First-principles data

crystal	symmetry	system	functional	remark	result	observed
KNa2PS4	I-42m	-	MACE-MPA-0 (machine-learned potential)	without LO-TO splitting	highest phonon wavenumber at q = 0 (without LO–TO splitting) 498 cm^-1	-
GaAs	P6_3/mmc	-	MACE-MPA-0 (machine-learned potential)	-	atomic volume 19.5 Å3/atom	GaAs (F-43m): volume 22.59 Å³/atom (diffraction)
NbWO5	Amm2	-1.2% (001) biaxial strain	DFT-PBEsol	-	a-axis lattice constant 3.780 angstrom; lattice constant b 3.761 angstrom; cell length c 13.07 angstrom; ρ_calc 6.375 g cm⁻³; mean nearest-neighbour distance 1.903 angstrom; minimum distance from Nb to its nearest neighbors 1.890 angstrom	-
HfZr2Ti3N6	Cm	+3% (001) biaxial strain	DFT-r2SCAN	-	atomic volume 11.2 Å3/atom	-